{"compound": "Lu3ScSb4", "space_group": "Pm-3m", "method": "r²SCAN+rVV10", "volume [Å³ per atom]": 27.2}
{"compound": "LuF3", "space_group": "Pmmn", "method": "hybrid DFT (HSE06)", "theoretical band gap [eV]": 8.68}
{"compound": "Co2PdSi2", "space_group": "P4/mbm", "method": "MACE-MPA-0 (machine-learned potential)", "formation energy [eV per atom]": -0.51}
{"compound": "MoPt2", "space_group": "Immm", "system": "+2% biaxial strain in the (010) plane", "measured": "unstrained MoPt2 (Immm): volume = 14.77 Å³/atom (diffraction)", "method": "MS-PBEl", "volume [Å³ per atom]": 15.2}
{"compound": "Fe3CoMnNi", "space_group": "P4mm", "method": "DFT (PBEsol)", "density of states within about 0.2 eV of the Fermi level [states/eV per atom]": 1.333, "spin polarisation near the Fermi level [%]": -24.41, "largest spin moment on one atom [μB]": 2.716}
{"compound": "MoF5 (molybdenum(V) fluoride)", "space_group": "C2/m", "measured": "a = 9.65, b = 14.245, c = 5.31 Å (293 K, powder XRD, on the paper's own axes), density = 3.5 g/cm³ (monoclinic, 298 K)", "method": "rev-vdW-DF2", "lattice constant a [Å]": 9.457, "lattice constant b [Å]": 14.24, "lattice constant c [Å]": 5.010, "density [g/cm³]": 3.794, "mean distance to the nearest neighbour [Å]": 1.879, "β of the conventional cell [°]": 97.73}
{"compound": "CCl3F3Si", "space_group": "C2/m", "method": "DFT (LDA)", "remark": "doubtful: it includes the strain energy of another functional's geometry", "formation energy [eV per atom]": -1.56}
{"compound": "NaCaLuH6", "space_group": "P-6", "method": "DFT (r2SCAN)", "theoretical smallest direct gap [eV]": 4.102}